Computed values

[Meep, on r²SCAN] hexagonal Zr₂SnN (P6₃/mmc): wire grid polarizer contrast ratio at 365 nm = 25.6 dB, WGP transmittance at 365 nm = 66 %
[r2SCAN] triclinic Li₂ZnNb₄O₁₂ (P1): ε_inf = 5.05, lowest zone-center optical phonon frequency = 89 cm-1, wavenumber of the highest vibrational mode at the Brillouin zone center with TO–LO splitting = 910 cm-1, lowest polar transverse optical phonon frequency ω_TO = 89 cm-1, static birefringence Δn(0) = 2.08
[r2SCAN] orthorhombic BaMg₁₀Ag₂ (Fmmm), (012) surface plane: vacuum work function = 3.47 eV
[r2SCAN] tetragonal LaB₂C₂ (P4/mbm): r2SCAN square-wire resistivity ρ (w = 8 nm, T = 300 K, any SOC correction included) = 29.2 uOhm cm, r2SCAN Drude scattering time τ of electrons at 300 K, including any SOC correction = 15.4 fs, phonon-limited resistivity at 77 K from the Ziman formula (r2SCAN, including any spin-orbit correction) = 1.21 uOhm cm, r2SCAN plasma energy including any spin-orbit correction = 4.70 eV, (1/ρ)(dρ/dT) of the phonon-limited resistivity at 300 K in r2SCAN with any SOC correction = 0.481 % per K, resistivity along the most resistive direction divided by that along the least resistive (r²SCAN, any spin-orbit correction included) = 2.14
[HSE06] rhombohedral CdAlSbTe (R3m): mean atomic volume = 32.1 A^3/atom
[r²SCAN+rVV10] monoclinic Li₂Ba₂ThS₅ (C2/m): K_0 = 45 GPa
[r2SCAN] ErFe4B (P6/mmm): mean atomic volume = 12.9 A^3/atom [expt.: volume 12.77 Å³/atom (diffraction)]
[r²SCAN+rVV10] GaAlAsP (R3m): r2SCAN-BTE phonon thermal conductivity at 300 K, maximised over all directions = 52.72 W/mK
[r2SCAN] orthorhombic Ag₂CdGeO₄ (Pmn2₁): net spin moment = 0.00 Bohr magnetons per atom
[Meep, on r²SCAN with the gap of HSE06] monoclinic Cu₂GaAlSe₂S₂ (C2): wire grid polarizer contrast ratio at 193 nm = 36.1 dB, WGP transmittance at 193 nm = 21 %
[r2SCAN] cubic MgAuIn (F-43m): K_0 = 74 GPa
[G0W0 from r²SCAN] orthorhombic SrPtIn₂ (Cmcm): hot-electron lifetime at 2 eV (G0W0) = 11.1 fs, inelastic mean free path (IMFP) of 2 eV electrons from G₀W₀ = 5.1 nm, inelastic mean free path (IMFP) of 5 eV electrons from G₀W₀ = 1.1 nm, hot-hole lifetime at 2 eV (G0W0) = 6.6 fs, hot-hole inelastic mean free path λ_h at 2 eV from one-shot GW = 3.0 nm
[r2SCAN] orthorhombic V₃C (C222₁): net spin moment = 0.00 Bohr magnetons per atom
[HSE06] orthorhombic magnesium niobate (Pbcn): highest principal lattice thermal conductivity at 300 K from the Peierls–Boltzmann equation with the HSE06 hybrid functional = 7.68 W/mK
[HSE06] P4ON6 (Pnnm): calculated band gap E_g = 6.02 eV
[r2SCAN] monoclinic In₂F₃ (P2₁/c): formation enthalpy = -2.17 eV/atom